Compound & Space group & Case & Method & Result & experiment \\
\hline
LiPt & P213 & - & DFT-PBEsol & volume 13.0 Å³/atom & LiPt (P-6m2): volume = 13.62 Å³/atom (diffraction) \\
ordered Sn0.2Si0.8C & P3m1 & ε = +3% along [1-100], all other strain components zero & DFT-PBEsol & mean distance to the nearest neighbour 1.911 Å; shortest distance from Si to its first shell of neighbours 1.853 Å; longest distance from Si to its first shell of neighbours 1.975 Å & - \\